Cu2HgGeS3Te [Cm] was studied in GGA-PBEsol, where its volume equals 21.4 Å³ per atom.
Within GGA-PBEsol, ZnCd3Ge2Pb2As8 [C2] is found to have a volume of 26.4 Å³ per atom.
Nb6Co2BiSb [Pm] was studied in PET-OMat-S (machine-learned potential), where its volume equals 18.5 Å³ per atom.
KTiO6I [P312] was studied in r²SCAN, where its volume equals 15.2 Å³ per atom.
ordered Mg0.4Zn0.3Cd0.3Se0.8Te0.2 [Cm] was studied in SevenNet-l3i5+D3(BJ) (machine-learned potential), where its volume equals 26.9 Å³ per atom.
ordered MoS0.5TeSe0.5 [Pm] was studied in r2SCAN+rVV10, where its volume equals 23.0 Å³ per atom.
Within r²SCAN, Ga2AlB2As5 [R3m] is found to have a volume of 19.1 Å³ per atom.
MgIn2AlSn2 [Ibam] was studied in GGA-PBEsol, where its volume equals 24.6 Å³ per atom.
ordered Zr0.5Ti0.5Si2 [P-1] was studied in GGA-PBEsol, where its volume equals 15.2 Å³ per atom.
Within HSE, TiNb3Ni4 [I4mm] is found to have a volume of 14.0 Å³ per atom.
MgCd2SSe2 [Imm2] was studied in PET-MAD-S 1.6 (machine-learned potential), where its volume equals 26.6 Å³ per atom.
Within SevenNet-0 (machine-learned potential), Sc8As3PSe4 [R-3m] is found to have a volume of 20.6 Å³ per atom.
Within r2SCAN+D3(BJ), W3SeS4Te [Cm] is found to have a volume of 19.9 Å³ per atom.
Within GGA-PBEsol, Au7Ag3 [C2/m] is found to have a volume of 16.8 Å³ per atom.
Within GGA-PBEsol, TiRuFeAl [F-43m] is found to have a volume of 12.9 Å³ per atom.
Within GGA-PBEsol, Sn6Te5 [C2/m] is found to have a volume of 29.8 Å³ per atom.
SrCaO2 [I41/amd] was studied in vdW-DF-C09, where its volume equals 15.3 Å³ per atom.
SrNi4In2 [I4/mcm] was studied in r²SCAN, where its volume equals 17.4 Å³ per atom.
Fe6BSi2 [P-62m] was studied in r²SCAN, where its volume equals 10.7 Å³ per atom.
Within GGA-PBEsol, Fe2CoPt3 [Cmmm] is found to have a volume of 13.3 Å³ per atom.
Ca2ScOsO6 [P21/c] was studied in GGA-PBEsol (remark: not the ground state), where its volume equals 11.8 Å³ per atom.
Within GGA-PBEsol, HfTiZrNi4Si4 [Imm2] is found to have a volume of 13.4 Å³ per atom.
ZrCr5MoP4 [Amm2] was studied in SevenNet-l3i5 (machine-learned potential), where its volume equals 13.0 Å³ per atom.
ordered Ba2Sn0.75Ge0.25P2 [P1] was studied in PET-MAD-S 1.6 (machine-learned potential), where its volume equals 31.5 Å³ per atom.
Within GGA-PBEsol, In2AlPSb2 [I-4m2] is found to have a volume of 29.5 Å³ per atom.
Within r2SCAN+rVV10, Rb2Cu2ZrS4 [C2/m] is found to have a volume of 21.5 Å³ per atom.
Within GGA-PBEsol, Zr3PtNi2Zn3 [P-62m] is found to have a volume of 15.8 Å³ per atom.
Sc2AlN3 [I4/mmm] was studied in LDA, where its volume equals 10.1 Å³ per atom.
Within HSEsol, Sc2BiSbS4 [C2] is found to have a volume of 23.4 Å³ per atom.
Pt3Ag [R-3m] was studied in GGA-PBEsol, where its volume equals 15.3 Å³ per atom. Experimentally, Pt3Ag (Pm-3m) has a volume of 14.83 Å³/atom (diffraction).
GdPdCd [P-62m] was studied in PET-OMat-S (machine-learned potential), where its volume equals 22.7 Å³ per atom. Experiment gives it a volume of 21.67 Å³/atom (diffraction).
Within r²SCAN, ordered ZrTe0.5Se0.5 [Amm2] is found to have a volume of 22.1 Å³ per atom.